Q: What does PBE give for In5P4As(100) (Imm2, #44) (4.2-Å-thick slab)?
A: The ionization energy is 5.3 eV.

Task: estimate the BLYP result for Ga5PAs2Sb2(100) (Imm2, #44) (4.2-Å-thick slab).
Answer: ionization energy 4.7 eV

Q: What does HSE06 give for a nanosheet of WS2?
A: The ionization energy is 6.1 eV.

Task: estimate the r2SCAN result for a (111)-oriented film of SrF2 (about 10 Å thick, with hydrogen in place of the outermost fluorine).
Answer: ionization energy 5.8 eV

Task: estimate the RPBE result for the (010) surface of BaNCSCl (P21/m) (4.6 Å film).
Answer: ionization energy 6.3 eV

Task: estimate the PBE0@PBE result for a nanosheet of In2SeS (R3m, #160) (1L) (remark: doubtful).
Answer: ionization energy 7.2 eV

Task: estimate the r2SCAN result for a nanosheet of BiSnSbTe4 (R3m, #160) (2L) (remark: doubtful).
Answer: ionization energy 4.8 eV

Q: What does PBEsol give for TlCsClI(110) (P4mm, #99) (17.1-Å-thick slab)?
A: The ionization energy is 4.9 eV.

Q: What does HSE06@PBE give for the (001) surface plane of reidite (ZrSiO4) (7.8-Å-thick slab)?
A: The ionization energy is 8.7 eV.

Task: estimate the PBEsol result for rock-salt PbSe(001) (Fm-3m, #225) (18.3-Å-thick slab).
Answer: ionization energy 4.5 eV

As measured, SnSe (orthorhombic (GeS-type, Pnma)) has an ionisation energy of 4.92 eV ((100) face, XPS secondary cut-off).
Q: What does LDA give for a nanosheet of orthorhombic SnSe (Pnma, #62) (4L)?
A: The ionization energy is 4.5 eV.

Q: What does r2SCAN give for cryolite-type ScNa3Cl6(010) (7.2-Å-thick slab)?
A: The ionization energy is 7.4 eV.